Computed values

| compound | symmetry | system | theory | remark | result | experiment |
|---|---|---|---|---|---|---|
| MnCo8 | I4/mmm | - | r²SCAN | - | maximum local magnetic moment 3.47 μB; net magnetization 2.09 T; abs(P(EF)) 52 %; lowest energy among non-FM spin configurations, referenced to FM 89 meV per magnetic atom | - |
| Nb2S | P4/nmm | - | r²SCAN | - | density 6.83 g/cm3; energy above the convex hull of competing phases 28 meV atom⁻¹; atomisation energy per atom 6.04 eV per atom; total density of states (TDOS) at EF 0.70 per eV per atom | - |
| Sc6Co2Ge | Immm | - | r²SCAN | - | magnetic moment per atom 0.0 μB/atom | - |
| Hf3Al3C5 | P6_3/mmc | - | r²SCAN | - | bulk modulus K 213 GPa | - |
| monoclinic indium germanate | - | (20-1) face | r²SCAN | - | surface energy γ 1.1 J/m² | - |
| orthorhombic chromium vanadate | Cmcm | - | r2SCAN+DMFT at 600 K | - | relative DMFT spectral weight of the magnetic ions at the poorer gap edge (taken as 0 for no gap or a gap set by a wide band) 26 % | - |
| Li2PtIn8 | P4/mmm | - | r²SCAN | - | bulk modulus K 51 GPa | - |
| FeB-type MnB | Pnma | - | r2SCAN+DMFT at 600 K with a fixed double counting, paramagnetic | - | DMFT bandgap Eg in the PM phase 0.0 eV | band gap = 0 eV (a metal, no gap) |
| Pr3Ge2Si2 | Immm | - | r²SCAN | - | average volume per atom 24 Å^3/atom | - |
| NaFeAlH6 | P312 | - | r²SCAN | - | modulus of rigidity 28 GPa; tensile modulus 72 GPa | - |
| Fe13Co3 | P4/mmm | - | r2SCAN, Reuss's bound at 300 K | - | r2SCAN-calculated K_Reuss at 300 K 178.5 GPa | - |
| Cs2TiS3 | Cmcm | - | r²SCAN | - | bulk modulus K 27 GPa | - |
| Li2CeN2 | P-3m1 | - | r²SCAN | - | density 5.02 g/cm3; energy above the convex hull of competing phases -145 meV atom⁻¹; atomisation energy per atom 4.46 eV per atom | - |
| Ba2Cu6P5 | I4/mmm | (107) face | r²SCAN | - | E_vac − EF 4.1 eV | - |
| Mn2Fe5Al | P4/mmm | (100) face | r²SCAN | - | surface energy γ 2.3 J/m² | - |
| Sr2PtB10 | Pbam | - | HSEsol | - | theoretical smallest valence-to-conduction band separation at the same k-point 0.16 eV; theoretical band gap with SOC 0.08 eV; density 5.66 g/cm3; energy above the convex hull of competing phases 46 meV atom⁻¹ | - |
| hexagonal cobalt(II) oxide | - | - | the RPA on the spins' coupling (on r2SCAN+U's orbitals) | - | RPA ferromagnetic stabilization energy -54 meV per magnetic atom; RPA superexchange coupling across one anion -6.8 meV | - |
| BaMn2Fe4O11 | Cc | (001) face | r2SCAN+U | may be polar | surface energy γ 1.0 J/m² | - |
| HfCoGe | Pnma | - | r²SCAN | - | bulk modulus K 164 GPa | - |
| chalcopyrite AuInTe2 | - | - | r2SCAN+rVV10 | - | bulk modulus K 52 GPa | - |
| ScNi2Ge3 | I4/mmm | - | r²SCAN | - | modulus of rigidity 55 GPa; tensile modulus 145 GPa | - |
| tetragonal rutile tin dioxide | - | - | r²SCAN | - | magnetic moment per atom 0.0 μB/atom | - |
| Sr4NdMn5O15 | C2/m | - | r²SCAN | - | average volume per atom 11 Å^3/atom | - |
| LiSb3O4Cl2 | Amm2 | - | r²SCAN | - | average volume per atom 17 Å^3/atom | - |
| SeI2 | P42/mnm | - | DD-r2SCANH with spin-orbit coupling | - | theoretical energy gap 1.3 eV | - |
| Ag2AsSe3 | P-1 | - | r²SCAN | - | formation energy from the elements -0.1 eV per atom | - |
| Ba3Si4P6 | P2_1/m | - | r²SCAN | - | formation energy from the elements -0.8 eV per atom | - |
| BaGd2NiO5 | Immm | (011) surface | r2SCAN+U | - | surface energy γ 1.1 J/m² | - |
| CsCl-type iron monosilicide | - | - | r²SCAN | - | modulus of rigidity 138 GPa; tensile modulus 355 GPa | FeSi (P213): shear modulus = 116.5 GPa (ultrasonic interferometry with synchrotron X-rays), Young's modulus = 310 GPa |
| Zn2TeO5 | Cmcm | - | r²SCAN | - | modulus of rigidity 53 GPa; tensile modulus 141 GPa | - |
| Ba2MgMoO6 | Fm-3m | - | r²SCAN | - | bulk modulus K 134 GPa | - |
| L10 platinum manganese | - | - | r²SCAN | - | magnetisation μ_0M computed with the r²SCAN functional 0.00 T | - |